| compound | space group | system | method | remark | atomic volume [Å3/atom] | measured |
|---|---|---|---|---|---|---|
| trigonal InSc2N3 | #156 | - | LDA | - | 14.2 | - |
| fcc Cu | - | - | LAK | - | 12.2 | volume 11.81 Å³/atom (diffraction) |
| B2 CsAu | - | - | PBE+D3(BJ) | - | 34.8 | volume 38.71 Å³/atom (diffraction) |
| hexagonal NbWSe4 | #187 | uniaxial strain ε = -1.5% along [1-100] | GFN1-xTB (tight binding) | doubtful: it relaxed to a cell whose proportions differ from the given one's by over 8% | 18.1 | - |
| AlAsO4 | P3121 | +1.5% biaxial strain in the (0001) plane | PBEsol | - | 14.2 | unstrained AlAsO4 (P3121): volume 13.63 Å³/atom (293 K, diffraction) |
| cubic Cu2Te | - | - | PET-OMat-S (machine-learned potential) | - | 19.4 | - |
| orthorhombic VNbO4 | #65 | - | LDA | - | 10.5 | - |
| orthorhombic Al2B2N3Sb | #38 | P = 4 GPa | PET-OMAD-S (machine-learned potential) | - | 13.4 | - |
| Mg2Co3Cu3C2 | P-4m2 | at 2.5 GPa | PET-OMat-S (machine-learned potential) | - | 11.3 | - |
| tetragonal Ba2CaWO6 | #87 | - | PET-OMAD-S (machine-learned potential) | - | 14.6 | volume 14.76 Å³/atom (diffraction) |
| Ag2FBr | Amm2 | at 4 GPa | PBEsol | - | 17.1 | - |
| Al4P3Sb | R3m | - | PBE | - | 23.2 | - |
| hexagonal Na2CuNbO4 | #187 | - | MACE-MPA-0 (machine-learned potential) | - | 13.8 | - |
| orthorhombic ordered ScGe0.5Si0.5 | #38 | - | PBE | - | 18.7 | - |
| triclinic In5NP3As | #1 | P1 ordering | PBE | - | 24.6 | - |
| cubic ordered Cd0.5Zn0.5Al2O4 | #216 | - | MACE-MPA-0 (machine-learned potential) | - | 10.3 | - |